1. layered perovskite strontium pyroniobate in Cmc21: DFT (r2SCAN) a-axis length 3.964 Å, unit-cell parameter b 26.90 Å, cell length c 5.737 Å, ρ_calc 5.135 g/cm^3, average nearest-neighbour interatomic distance 2.013 Å, smallest first-neighbour distance of strontium 2.469 Å; vs lab value: a = 3.933, b = 26.726, c = 5.683 Å (diffraction, on the paper's own axes), density = 5.206 g/cm³ (from XRD lattice parameters)
2. SnBiO4 in I-4m2: DFT (r2SCAN) a-axis length 4.133 Å, cell length c 10.87 Å, ρ_calc 7.007 g/cm^3, average nearest-neighbour interatomic distance 2.105 Å